Calculated properties

PBE run on rock-salt LiBr finished: calculated band gap = 5.0 eV [experiment: band gap 7.6 eV (NaCl structure)]
HSE03 run on CuAlSiO4 (space group I212121), at 3 GPa finished: calculated band gap = 2.7 eV
HSEsol run on AlB₂P₃ (space group Amm2) finished: calculated band gap = 1.4 eV
HSE06 run on trigonal Cs₃Sb₂Br₉, +2% uniaxial strain along [1-100], other dimensions held finished: calculated band gap = 2.6 eV [experiment: unstrained Cs3Sb2Br9 (P-3m1): optical gap 2.66 eV (powder, exciton absorption peak)]
HSE06@PBE run on corundum-type In2O3 (space group R-3c), +1% biaxial strain in the (0001) plane finished: calculated band gap = 2.3 eV [experiment: unstrained In2O3 (corundum (α), R-3c): optical gap 3.7 eV]
PBE run on CuAu-ordered CuInS₂ (space group P-4m2), +1% uniaxial strain along [100] finished: calculated band gap = 0.0 eV [experiment: unstrained CuInS2 (I-42d): band gap 1.57 eV]
PBEsol run on ordered Al₀.₆₂₅Ga₀.₃₇₅ (space group C2/m) finished: calculated band gap = 0.0 eV
r²SCAN+D3(BJ) run on ordered ReS₀.₇₅SeTe₀.₂₅ (space group Cm) finished: calculated band gap = 0.0 eV
HSE06 run on GaB₂PAs₂ (space group P3m1) finished: calculated band gap = 1.3 eV
HSE06@PBE run on GaAlO₃ (space group R-3c) finished: calculated band gap = 4.8 eV [experiment: GaAlO3 (alloy, R-3c): band gap 6.45 eV (film, XPS energy-loss onset)]
PBE run on Cs₂MnS₂ (space group Ibam), +1% uniaxial strain along [001] finished: calculated band gap = 1.3 eV
HSEsol run on InS, sheet finished: calculated band gap = 2.9 eV